Calculated properties

Q: What does HSE06 give for a two-dimensional structure of Cl6ScY (space group #146) (1-layer-thick film)?
A: The electron affinity is 3.45 eV.

Q: What does HSE06+D3(BJ) give for H substituting for O in rock-salt ZnO (space group Fm-3m) (25% H) (remark: doubtful)?
A: The net spin moment of the cell is 0.341 μB and the largest spin moment on one atom is 0.041 μB.

Task: estimate the PBE+D3(BJ) result for a neutral Ga vacancy defect (site 3 of 3) in ordered Ga1.5Al0.5O3 (space group #146) (40 atoms per supercell).
Answer: net spin moment of the cell 3 μB and largest spin moment on one atom 0.346 μB

Task: estimate the MACE-MPA-0 (machine-learned potential) result for a neutral Al vacancy defect (6-fold site) in andalusite (Al2O5Si) (32-atom cell, chemical potentials of the pure elements).
Answer: defect formation energy 11.94 eV

Task: estimate the MACE-MPA-0 (machine-learned potential) result for P substituting for C (next to 1 Si and 3 Ta) in TaSiC2 (space group P3m1) (1 in 16).
Answer: substitution energy 0.30 eV

Task: estimate the PBEsol result for P on the Si site (site 3 of 3) in ordered Ge0.25Si0.75 (space group #187) (with 4.17% phosphorus).
Answer: theoretical gap between filled and empty levels 0.000 eV

Task: estimate the rSCAN result for tetragonal perovskite O3SnSr.
Answer: energy of formation -2.52 eV per atom

Task: estimate the LDA result for a two-dimensional structure of GeSb2Te4 (space group #160) (1-layer-thick film).
Answer: theoretical band gap 0.37 eV

Q: What does r²SCAN+D3(BJ)-ATM give for tetragonal Pt2Si?
A: The volume is 15.3 Å³ per atom.
As measured, it has a volume of 15.49 Å³/atom (diffraction).

Task: estimate the PET-OMat-S (machine-learned potential) result for AlN5Sc2Y2 (space group #160).
Answer: elastic constant C44 113.9 GPa

Task: estimate the revPBE result for a thin (110)-oriented layer of BP (about 8 Å thick, with antimony in place of the outermost phosphorus).
Answer: density of states within about 0.2 eV of the Fermi level 0.256 states/eV per atom

Task: estimate the PBEsol+D3(BJ) result for a two-dimensional structure of Bi2S2Se (space group #6) (1-layer-thick film).
Answer: hole mass (harmonic mean over directions) 0.719 m_e